Simulation summary

1. alpha2-trititanium aluminide, (10-10) biaxial strain, ε = -2.4%: r2SCAN meta-GGA energy relative to the unstrained cell 13.98 meV/atom, mean in-plane stress, positive in tension -5.779 GPa
2. ordered Cd$_{0.375}$Zn$_{0.625}$S$_{0.5}$Se$_{0.5}$ (P3m1): r²SCAN0 calculated smallest direct gap 2.715 eV
3. SnC (tin carbide) (P6$_{3}$mc), +1.6% [11-20] uniaxial strain, lateral dimensions fixed: HSE06@PBE calculated band gap 1.4 eV
4. HfTaSe3Te (P3m1): DFT-LDA density of states within about 0.2 eV of the Fermi level 0.447 states/eV per atom
5. PtCu$_{3}$ (Pm-3m), uniaxially strained by -3% along [110]: DFT (PBEsol) (remark: doubtful) mean Fermi velocity 5.201 10⁵ m/s
6. ZrVSi2O7 (C2), spins alternating (010) planes: r2SCAN meta-GGA volume 12 Å³ per atom
7. Ir$_{3}$GaC (Pm-3m): SOGGA volume 13 Å³ per atom
8. Cs$_{2}$PdTeO$_{6}$ (P-3m1): revTPSS energy of formation -1.2 eV per atom
9. NiHgF$_{6}$ (R-3): TASK (remark: doubtful) mean electron mass 5.03 electron masses
10. Na$_{2}$TlNbO$_{4}$ (I-42m): DD-r²SCANH calculated band gap 5.6 eV
11. Sb$_{2}$AsBi (I-42d): SevenNet-0 (machine-learned potential) lowest optical phonon at the zone centre (negative if imaginary) -50.82 cm⁻¹
12. ordered Sn$_{0.25}$Ge$_{0.5}$Si$_{0.25}$O$_{2}$ (Cmmm): HSE06@PBE calculated band gap 3.8 eV
13. CaAuF$_{5}$ (P-1): r2SCAN meta-GGA energy of formation -2.5 eV per atom
14. Gd$_{4}$PtHg$_{2}$Ga (Pmmm), uniaxially strained by -1.5% along [010]: HISS calculated band gap 0.0 eV
15. Ag$_{3}$AuIn$_{8}$ (I4$_{1}$22): HSE12 (remark: doubtful: it includes the strain energy of another functional's geometry) energy relative to the P422 order 0.117 meV/atom
16. LiFeF$_{6}$ (R-3): r2SCAN meta-GGA net moment 0.4 μB per atom
17. CoNi2Se4 (C2/m), +1% biaxial strain in the (010) plane, other dimensions held: r2SCAN meta-GGA mean distance to the nearest neighbour 2.397 Å, shortest distance from Co to its first shell of neighbours 2.429 Å, longest distance from Co to its first shell of neighbours 2.791 Å
18. Co$_{5}$Pd (P-3m1): WC net moment 1.4 μB per atom
19. TiSOCl6 (P-1), -3% biaxial strain in the (001) plane, other dimensions held: DFT-LDA calculated smallest direct gap 2.251 eV
20. Al$_{3}$PAsSb (P3m1): PET-OMAD-S+D3(BJ) (machine-learned potential) shear modulus (Hill average) 32.16 GPa, Young's modulus (Hill average) 83.52 GPa, elastic constant C11 115.2 GPa, elastic constant C12 47.91 GPa, elastic constant C13 40.83 GPa, elastic constant C33 132.8 GPa
21. Cu2ZnSnS4 (I-4), -2.4% uniaxial strain along [110]: r2SCAN meta-GGA volume 20 Å³ per atom [measured: unstrained Cu2ZnSnS4 (I-4): volume 20.02 Å³/atom (293 K, diffraction)]
22. TaMoSi2 (R-3m): r²SCAN+SOC (remark: doubtful: it includes the strain energy of another functional's geometry) energy of formation 0.1 eV per atom
23. Li$_{2}$PbSnS$_{2}$Se$_{2}$ (P2), (001) biaxial strain, ε = -1.5%: r2SCAN meta-GGA volume 24 Å³ per atom
24. ZrMo$_{2}$O$_{8}$ (zirconium molybdate) (P-3m1): rev-vdW-DF2 volume 16 Å³ per atom [measured: ZrMo2O8 (C2/c): volume 13.00 Å³/atom (diffraction)]
25. CoNiRu (P3m1): DFT (PBEsol) density of states within about 0.2 eV of the Fermi level 1.447 states/eV per atom, mean Fermi velocity 2.966 10⁵ m/s, spin polarisation near the Fermi level -18.39 %, largest spin moment on one atom 1.370 μB
26. Y2SSe2 (R3m): rev-vdW-DF2 calculated smallest direct gap 2.447 eV
27. Co$_{2}$PtAl$_{3}$ (P3m1): v2-sregTM calculated band gap 0.0 eV
28. Rh$_{5}$GaP (P4/mmm): HSE06 hybrid DFT energy of formation -0.6 eV per atom
29. Sr$_{4}$PbSnS$_{6}$ (C2/m): PET-MAD-S 1.6 (machine-learned potential) bulk modulus 53 GPa
30. Hf$_{2}$VGe$_{2}$ (P4/mbm): DFT (PBEsol) elastic constant C33 248.7 GPa, elastic constant C44 128.1 GPa, Poisson's ratio (Hill average) 0.241, longitudinal speed of sound in a polycrystal 5.164 km/s, transverse speed of sound in a polycrystal 3.018 km/s, elastic Debye temperature 388.8 K
31. C17H10N5O8Se4 (P-1): rMS-RPBEl hole mass (harmonic mean over directions) 2.247 m_e
32. Mo2S3Te, sheet: r²SCAN+rVV10 mean electron mass 0.56 electron masses